DFT results

Pb5S2Se3 [#71] by r2SCAN => a-axis length 4.306 Å, unit cell dimension b 6.105 Å, lattice parameter c 21.56 Å
stannite-type Cu2HgSiTe4, Hg-site W, 1 in 4 by PBEsol => substitutional energy 3.51 eV
Rh8Pt3 [#12], neutral Rh-site vacancy (site 2 of 4), 33-atom cell, Rh-rich by rSCAN (remark: doubtful: it includes the strain energy of another functional's geometry) => ΔEf 1.27 eV
BaCaZnBi2 [Cmc21], (100) surface, 9.5 Å film by r2SCAN => ionisation energy 3.61 eV
Cu2ZnGeTe4 [#82], Te-site Br, 1 in 16 by mBEEF (remark: doubtful: it includes the strain energy of another functional's geometry) => substitutional energy 0.23 eV
Cs2MgCdAs2 [#115] by PET-OMat-S (machine-learned potential) => volume 32.9 A^3/atom
TiNbGa6 [#123], neutral Nb-site vacancy, 32-atom cell by AM05 => DOS within ~0.4 eV of EF 0.302 states/eV per atom
Ti3AlC2 [#194], C-site O, 1 in 16 by MACE-MPA-0 (machine-learned potential) => substitutional energy -3.23 eV
scheelite-type CaMoO4 [I41/a] by r2SCAN => a-axis length 5.226 Å, lattice parameter c 11.38 Å [experimental value: a = 5.224, c = 11.428 Å (298 K, diffraction)]
Ta3Mo [Pmma], (100) surface, 11.5 Å film by optPBE-vdW => DOS within ~0.2 eV of EF 1.136 states/eV per atom
HfNb2MoC4 [#12] by r2SCAN => ΔHf -0.63 eV atom⁻¹
HfTaN2 [P-3m1], Sn substituting for Hf, 1 in 9 by AM05 => DOS within ~0.4 eV of EF 0.355 states/eV per atom
B-type Y2O3, (001) surface plane, 14.0 Å film by r2SCAN+rVV10 => surface formation energy 2.67 J m⁻² [experimental value: Y2O3 (monoclinic, C2/m): mean surface energy 2.78 J/m² (surface enthalpy)]
CoGe2 [#12], (100) surface plane, 14.4 Å film by LDA => vacuum work function 4.52 eV
Hf4S4SeTe3 [#1], Te-site P (site 3 of 3), 1 in 6 by optB88-vdW (remark: doubtful: the average over energy may be far from the value at the Fermi level itself, and can even change the other way) => DOS within ~0.4 eV of EF 0.202 states/eV per atom
BaCrO4 [#63], (001) surface plane, 11.9 Å film by PBEsol => ionisation energy 6.91 eV
Sc2Te3 [Fddd] by LDA (remark: doubtful: it includes the strain energy of another functional's geometry) => ΔHf -1.29 eV atom⁻¹
NbS2, freestanding sheet by PBEsol => DOS within ~0.4 eV of EF 0.497 states/eV per atom
CrRh3 [#194], Cr-site Ni, 16.7% Ni by r2SCAN-L => DOS within ~0.4 eV of EF 1.163 states/eV per atom, spin polarization near EF 22.55 %, total spin moment ms of the cell 4.309 μB, largest atomic spin magnetic moment 1.794 μB
L12 TiPd3, Ti-site Na, 25% Na by HSE06 (remark: doubtful: the average over energy may be far from the value at the Fermi level itself, and can even change the other way) => DOS within ~0.4 eV of EF 0.484 states/eV per atom
Co8Pt [#139] by HSE06 => DOS within ~0.4 eV of EF 0.418 states/eV per atom, spin polarization near EF -54.18 %, largest atomic spin magnetic moment 2.048 μB
LiIrF6 [#148], Li-site Mg, 1 in 4 by MS0 => spin polarization near EF -94.33 %, total spin moment ms of the cell 7 μB, largest atomic spin magnetic moment 1.276 μB
CrIr3 [#221], Cr-site In, 1 in 8 by r2SCAN => substitutional energy 1.25 eV
Ca2AuGa [#38], (110) surface plane, 9.1 Å film by r2SCAN => DOS within ~0.2 eV of EF 0.653 states/eV per atom
Hf3Ti2S4Se6 [Cm], sheet, 2 layers by HSE06+D3(BJ) => calculated minimum direct energy gap 0.855 eV
Fe4Rh4Ni5 [#2], neutral Fe on the Rh site, 26-atom cell by r2SCAN => average displacement of first-nearest-neighbor atoms away from the defect site -0.016 Å, largest displacement magnitude among host-lattice atoms 0.050 Å
Rh2Au3Zn4 [#164], (11-20) surface plane, 8.6 Å film by r2SCAN => vacuum work function 4.77 eV
GeTe [#166] by r2SCAN+rVV10 => a-axis length 4.016 Å, lattice parameter c 24.43 Å, crystallographic density Dx 5.845 g/cm³, average nearest-neighbor distance 2.749 Å, mean layer spacing 8.145 Å [experimental value: GeTe (rhombohedral, low-temperature, R3m): density 6.2 g/cm³ (experimental density)]
Nb2WSi6 [C222], neutral Nb vacancy, 36-atom cell, from the pure elements by PET-MAD-S 1.6 (machine-learned potential) => ΔEf 3.75 eV
MgHfN2 [#166] by LDA (remark: doubtful: it includes the strain energy of another functional's geometry) => ΔHf -2.04 eV atom⁻¹
In2Sn5 [#71], (010) surface plane, 11.2 Å film by r2SCAN => calculated E_gap 0.00 eV
MgYPt2 [Fm-3m], neutral Y-on-Pt antisite, 32-atom cell by HSE06 => DOS within ~0.4 eV of EF 0.394 states/eV per atom